formula  space group  system  method  remark  result  expt.
GaAl2P3  #63  -  DFT-PBE  -  volume 20 A^3/atom  -
LiPSe2  #9  -  DFT-PBE  -  length of lattice vector a 12.33 angstrom; cell parameter along the b axis 5.569 angstrom; unit-cell edge length c 5.535 angstrom; density ρ 3.696 g/cc; mean nearest-neighbor separation 2.399 angstrom; ∠(a, c) of the conventional cell 112.2 °  -
tetragonal PbTiO3  P4mm  +2.4% uniaxial strain along [100]  GW (G₀W₀@PBE)  -  calculated E_gap 3.6 eV  -
TlGaTe2  #140  -  DFT-PBEsol  doubtful: the gap is so narrow that the bands may be crossed or inverted  calculated E_gap 0.1 eV  band gap = 1.2 eV (indirect)
SnSiO4  #65  -  DFT (LDA)  -  calculated E_gap 2.1 eV  -
MgCoO2  #31  -  rigid-ion Morse (force field)  not the ground state  volume 13 A^3/atom  -
CaCu2O2  #141  +0.8% strain applied along the [110] axis  MACE-MPA-0 (machine-learned potential)  -  volume 14 A^3/atom  -
C15 ZrZn2  -  -  DFT-PBEsol  -  B0 117 GPa  -
enargite (Cu3AsS4)  -  +1.5% biaxial strain in (001), no Poisson relaxation  vdW-DF2  -  ΔE vs. the undeformed cell 4.035 meV per atom; avg. in-plane stress (+ = tension) 1.995 GPa  -
WSeTe  #164  P-3m1 atomic arrangement with 10% mixed pairs  optB86b-vdW  -  calculated E_gap 0.5 eV  -
Ti3FeSi4  #146  -  PET-OMat-S (machine-learned potential)  -  minimum optical phonon frequency ω_min at the Γ point (imaginary modes negative) 138.5 cm^-1  -
CeB6  #221  +1% strain applied along the [111] axis  DFT-r2SCAN  -  total magnetic moment per atom 0.1 μB/atom  -
Cs2PbSnBr6  #225  +1.6% strain applied along the [001] axis  DFT-PBEsol  -  volume 40 A^3/atom  -
cubic perovskite SrHfO3  -  -  DFT-PBE  -  volume 14 A^3/atom  -
MoCrS4  #187  (0001) plane strained biaxially by -1.2%  r²SCAN+rVV10  -  ΔE vs. the undeformed cell 4.411 meV per atom; avg. in-plane stress (+ = tension) -3.492 GPa  -
cubic BaSnO3  #221  -1% strain applied along the [111] axis  DFT-PBEsol  -  volume 14 A^3/atom  unstrained BaSnO3 (Pm-3m): volume = 13.87 Å³/atom (diffraction)
CdAlGaS4  #82  (110) plane strained biaxially by -2%  DFT-PBE  -  effective mass of electrons 0.25 m_0  -
ZnB2CSi  #31  pressurized to 4.5 GPa  DFT-PBEsol  -  longest B bond length in the first coordination shell 2.066 angstrom; ΔV/V0 -8.076 %  -
La2GaAlO6  #127  -  PBE+D3(BJ)  -  effective mass of electrons 0.60 m_0  -
HfTi3N2  #31  (001) plane strained biaxially by +1.2%  DFT-PBEsol  -  calculated E_gap 0.0 eV  -
Li2NbBiO6  #148  uniaxial ε_[0001] = +1.5%, ε⊥ = 0  PBE0@PBE  -  calculated E_gap 3.5 eV  -
B20 CoSi  #198  pressurized to 4 GPa  PET-MAD-S 1.6 (machine-learned potential)  -  volume 10 A^3/atom  -
Hf3SnO8  #38  (001) plane strained biaxially by +1.2%  DFT (LDA)  -  calculated E_gap 2.9 eV  -
TiNbGe2  #38  +1.5% biaxial strain in (100), no Poisson relaxation  DFT-PBE  -  total DOS at the Fermi energy 0.534 states/eV per atom; average Fermi velocity 4.948 10⁵ m/s; ΔE vs. the undeformed cell 6.289 meV per atom; avg. in-plane stress (+ = tension) 3.958 GPa  -
AlCu  P4/mmm  -  BLYP  -  mean density of states in a window of roughly ±0.2 eV centred on EF 0.324 states/eV per atom; average Fermi velocity 10.11 10⁵ m/s  -
Mg4HgTe5  #44  -  DFT (LDA)  doubtful: the cell isn't fully relaxed; without LO-TO splitting  highest-frequency Γ mode without LO–TO splitting 275 cm^-1  -
Fe3CoB4  Imm2  -0.5% uniaxial strain along [100]  SCAN  -  total magnetic moment per atom 0.6 μB/atom  -
WCrAlC  #186  -  DFT-PBEsol  -  ΔHf -0.1 eV atom⁻¹  -
Cs6Cl5Br  Cmmm  -  DFT-PBEsol  -  calculated E_gap 4.8 eV  -
GaAlNP  Pmc21  +1.5% biaxial strain in the (001) plane, other dimensions held  DFT-PBEsol  -  ΔE vs. the undeformed cell 5.707 meV per atom; avg. in-plane stress (+ = tension) 4.000 GPa  -
Ga4Te2SeS  -  nanosheet, isotropic in-plane strain of +2.4%  DFT-PBEsol  -  ΔE vs. the undeformed cell 8.658 meV per atom; mean in-plane stress (σxx + σyy)/2 (negative in compression) 1.821 N/m  -
YGaN2  P3m1  -  rSCAN  -  effective mass of electrons 0.15 m_0  -